DFT results

pyrite-type OsO$_{2}$ / r²SCAN / volume: 9.7 Å³/atom; vs expt.: OsO2 (P42/mnm): volume = 10.75 Å³/atom (diffraction)
monoclinic Sr$_{2}$Cl$_{2}$Se$_{2}$O$_{8}$ [C2/m] / r²SCAN / volume: 19.5 Å³/atom
Ni4Pt [I4/m] / r²SCAN / volume: 11.6 Å³/atom
BaPd5 [P6/mmm] / r²SCAN / volume: 19.3 Å³/atom